Simulation summary

Crystal & Symmetry & Theory & Remark & Result & experimental value \\
\hline
NaIn(TeO3)2 & Pbca & PBE & - & a 8.409 Å; b-axis lattice constant 13.882 Å; c-axis length 10.818 Å & a = 8.265, b = 13.568, c = 10.673 Å (298 K, diffraction, on the paper's own axes) \\
orthorhombic erbium silicide (ErSi) & Cmcm, No. 63 & BEEF-vdW & - & a 4.223 Å; b-axis lattice constant 10.414 Å; c-axis length 3.792 Å & a = 4.195, b = 10.353, c = 3.779 Å (diffraction, on the paper's own axes) \\
zinc telluride (ZnTe) & - & r2SCAN+D4 & - & a 6.089 Å & a = 6.103 Å (cubic) \\
Fe2P-type Pt2Ge & P-62m & LAK & - & a 6.760 Å; c-axis length 3.673 Å & a = 6.68, c = 3.53 Å (Fe2P type) \\
BaSnS2 & P21/c & HSEsol & - & a 6.046 Å; b-axis lattice constant 12.114 Å; c-axis length 6.214 Å; β 96.73 deg & a = 6.092, b = 12.162, c = 6.246 Å (monoclinic, P21/c setting, powder XRD, on the paper's own axes) \\
copper metaborate CuB2O4 & - & r²SCAN & - & a 11.483 Å; c-axis length 5.626 Å & a = 11.497, c = 5.629 Å (single crystal, 298 K, single-crystal X-ray diffraction) \\
B2 CoAl & Pm-3m & PBE & - & a 2.852 Å & a = 2.857 Å (CsCl type) \\
monoclinic KEuPSe$_4$ & P2$_1$/m, No. 11 & PBE & - & a 6.940 Å; b-axis lattice constant 6.974 Å; c-axis length 9.247 Å; β 107.29 deg & a = 6.847, b = 6.952, c = 9.044 Å (crystal structure refinement, on the paper's own axes) \\
L12 YPd$_3$ & - & HSEsol & - & a 4.050 Å & a = 4.069 Å \\
hexagonal intermetallic Sc$_2$Al & P6$_3$/mmc, No. 194 & vdW-DF3-opt2 & - & a 4.863 Å; c-axis length 6.096 Å & a = 4.888, c = 6.166 Å (Ni2In type, powder, X-ray diffraction) \\
kagome Fe3Sn2 & R-3m & B3LYP & - & a 5.463 Å; c-axis length 21.031 Å & a = 5.344, c = 19.845 Å (rhombohedral) \\
cubic intermetallic Pd$_3$Pb & Pm-3m, No. 221 & optB88-vdW & - & a 4.110 Å & a = 4.036 Å (single crystal, powder X-ray diffraction) \\
chalcopyrite AgInS2 & I-42d & r2SCAN+rVV10 & - & a 5.867 Å; c-axis length 11.264 Å & a = 5.829 Å \\
BaH2 & Pnma & MS2 & - & a 6.793 Å; b-axis lattice constant 4.146 Å; c-axis length 7.822 Å & a = 6.792, b = 4.168, c = 7.858 Å (diffraction, on the paper's own axes) \\
monoclinic zirconium chloride (ZrCl$_4$) & P2/c, No. 13 & revTPSS & it relaxed far from the starting structure & a 7.576 Å; b-axis lattice constant 8.982 Å; c-axis length 6.305 Å; β 105.08 deg & a = 6.361, b = 7.407, c = 6.256 Å (X-ray diffraction, on the paper's own axes) \\
orthorhombic ytterbium chloride (YbCl$_2$) & Pbca, No. 61 & PBE & - & a 6.741 Å; b-axis lattice constant 13.243 Å; c-axis length 6.953 Å & a = 6.7, b = 13.18, c = 6.96 Å (diffraction, on the paper's own axes) \\
CuAl2-type Mn$_2$B & - & vdW-DF3-opt2 & - & a 5.036 Å; c-axis length 4.104 Å & a = 5.148, c = 4.208 Å (CuAl2 type, X-ray diffraction) \\
half-Heusler TiCoSb & - & r2SCAN+D3 & - & a 5.821 Å & a = 5.872 Å (MgAgAs type (half-Heusler)) \\
orthorhombic cesium mercury sulfide (Cs$_2$Hg$_3$S$_4$) & Ibam, No. 72 & vdW-DF2 & - & a 6.555 Å; b-axis lattice constant 12.348 Å; c-axis length 14.791 Å & a = 6.278, b = 11.601, c = 14.431 Å (293 K, diffraction, on the paper's own axes) \\
CdI2-type TiTe$_2$ & - & r2SCAN0 & - & a 3.802 Å; c-axis length 6.961 Å & a = 3.757 Å (CdI2 type) \\
tetragonal dysprosium vanadium oxide (DyVO$_4$) & I4$_1$/amd, No. 141 & AM05 & - & a 7.125 Å; c-axis length 6.233 Å & a = 7.145, c = 6.31 Å (zircon type) \\
Nb$_2$CAs MAX phase & P6$_3$/mmc, No. 194 & r²SCAN & - & a 3.344 Å; c-axis length 11.877 Å & a = 3.322, c = 11.911 Å (293 K, powder XRD) \\
cubic intermetallic CeRh$_3$ & Pm-3m, No. 221 & MS2 & - & a 4.002 Å & a = 4.015 Å (polycrystal, powder X-ray diffraction) \\
double perovskite Sr$_2$YNbO$_6$ & - & r2SCANh & - & a 5.795 Å; b-axis lattice constant 5.872 Å; c-axis length 10.047 Å; β 125.03 deg & - \\